Computed values

- a (111) superlattice of perovskite SrTiO3 and SrHfO3, 1 and 1 cation planes in turn, stress-free, space group P21/c, pseudocubic axes a ≤ b ≤ c: r2SCAN+rVV10 (remark: not checked against measurements) unit cell parameter a 3.979 angstrom, b 3.993 angstrom, unit-cell dimension c 3.993 angstrom, V_cell/Z 63.44 Å3, avg. ∠M–X–M (X = anion linking MX₆ octahedra) 164.2 °, maximum angular distortion of the unit cell from 90° 0.2 °
- the (20-21) twin boundary in WC-type MoP: r2SCAN meta-GGA largest interstitial void radius, measured to the nearest nucleus 2.15 angstrom
- amorphous InGaZnO4 with a low mass density of 4.75 g cm⁻³, O atom (neighbours Ga at 1.85 Å (which has 4 O), Zn at 2.00 Å (4 O), In at 2.11 Å (5 O)), defect-free, quenched sample 1: r2SCAN meta-GGA (remark: not checked against measurements; a learned potential made the glass) O 1s BE shift (initial state only) vs. mean O BE of the defect-free film -0.09 eV
- NH2- and H-passivated Si(100)-2×1 (one of each per dimer, NH2 lining one side of the row and H the other), O atom (bonded to Mo; one of 2 alike) of intact adsorbed MoO2Cl2, coverage 0.85 per nm²: r2SCAN on r2SCAN+rVV10 geometries (remark: at best metastable, as a reacted form is lower; less sure, as electrons probably drifted into a level that the hole pulls down) final-state partial charge on O from Bader analysis, including the charge of the core hole -0.57 e, gain in QTAIM electron population of the adsorbate due to the core hole (exaggerates the charge transfer) 0.23
- reactant complex of the gas-phase ligand exchange Ni(CH2CHCH2)Cp + AlCl3 → Ni(CH2CHCH2)Cl + AlCpCl2, singlet: r2SCAN-D4//ωB97X-D3(BJ) (remark: not checked against measurements; spin-contaminated) relative enthalpy at 298 K (vs. separated reactants) -78.6 kJ/mol
- Zr2Ni2Sn (P4/mbm): RPBE (remark: the lattice has imaginary phonons at 295 K in one or more functionals) unit-cell parameter a 7.1816 angstrom, cell length c 3.448 angstrom; vs lab value: a = 7.066, c = 3.414 Å (diffraction)
- gas-phase reaction Si(CH3)3(N(C(CH3)(NCH3))(CH3)) → Si(CH3)3(N(C(CH3)(N))(CH3)) + CH3: CCSD(T)//PBE0-D3(BJ) enthalpy change for the reaction at 298 K 316.5 kJ/mol
- Os (P63/mmc), (0001) top surface, current along [11-20], single crystal with fully diffuse surfaces: r2SCAN + a Boltzmann size-effect model (remark: not checked against measurements) square-wire resistivity at 295 K and 5 nm linewidth 17.2 μΩ·cm, square-wire resistivity at 295 K and 10 nm linewidth 13.0 μΩ·cm, square-wire resistivity at 295 K and 20 nm linewidth 10.7 μΩ·cm